With r2SCAN meta-GGA, we obtain for cubic Sr2Os2O7 [Fd-3m, #227] a maximum local magnetic moment of 1.11 μB, a net magnetization of 0.00 T and a ferromagnetic stabilization energy relative to the lowest competing magnetic order of -220 meV per magnetic atom. Calculations on cubic ZnW2O4 [Fd-3m, #227] with r2SCAN meta-GGA yield a maximum local magnetic moment of 0.73 μB, a net magnetization of 0.00 T, a Fermi-level spin polarization magnitude of 0.0 % and a ferromagnetic stabilization energy relative to the lowest competing magnetic order of -97 meV per magnetic atom. With r2SCAN meta-GGA, we obtain for tetragonal AgBa2F6 [I4/mmm, #139] (remark: the magnetic order is undecided) a maximum local magnetic moment of 0.56 μB, a net magnetization of 0.08 T, a Fermi-level spin polarization magnitude of 98 % and a ferromagnetic stabilization energy relative to the lowest competing magnetic order of 0.0 meV per magnetic atom. Calculations on monoclinic copper diselenite [C2/c, #15] with r2SCAN meta-GGA yield a maximum local magnetic moment of 0.66 μB, a net magnetization of 0.00 T and a ferromagnetic stabilization energy relative to the lowest competing magnetic order of -41 meV per magnetic atom. Experimentally, it has an ordered moment of 0.52 μB (monoclinic, single crystal, for Cu, 6 K, single-crystal neutron diffraction).